According to HSE12s, FeCd$_{2}$Ag (No. 123) (biaxially strained by +3% in the (001) plane) (remark: doubtful) has an average volume per atom of 19.2 Å^3/atom.
According to r²SCAN+rVV10, BaAu2In (R-3m) has an average volume per atom of 27.2 Å^3/atom.
According to HISS, ScNbMoGa (No. 99) (biaxially strained by -0.5% in the (110) plane) has an average volume per atom of 17.5 Å^3/atom.
According to AM05, Ba$_{4}$N$_{2}$HI (No. 166) (under uniaxial strain of +1.5% in the [0001] direction) has an average volume per atom of 27.8 Å^3/atom.
At the hybrid DFT (HSE06) level, ZrCr$_{2}$Mn (No. 216) shows an average volume per atom of 13.2 Å^3/atom.
At the rev-vdW-DF2 level, MgTiCuZn (No. 216) shows an average volume per atom of 15.5 Å^3/atom.
According to PET-OMat-S (machine-learned potential), hexagonal NiBaO3 (#186) (-3% uniaxial strain along [11-20]) has an average volume per atom of 13.4 Å^3/atom. In experiments on unstrained NiBaO3 (P63mc), the volume is 13.20 Å³/atom (diffraction).
At the PET-OMAD-S (machine-learned potential) level, BaO (No. 194) shows an average volume per atom of 24.4 Å^3/atom.
According to OFR2, ErMnCo$_{4}$ (No. 216) has an average volume per atom of 13.2 Å^3/atom.
At the BEEF-vdW level, Re2MoS5Te (Cm) shows an average volume per atom of 20.6 Å^3/atom.
According to DFT-PBEsol, WC$_{2}$ (No. 166) has an average volume per atom of 9.0 Å^3/atom.
According to PET-OMat-S (machine-learned potential), NaCuCdS$_{2}$ (No. 156) has an average volume per atom of 20.6 Å^3/atom.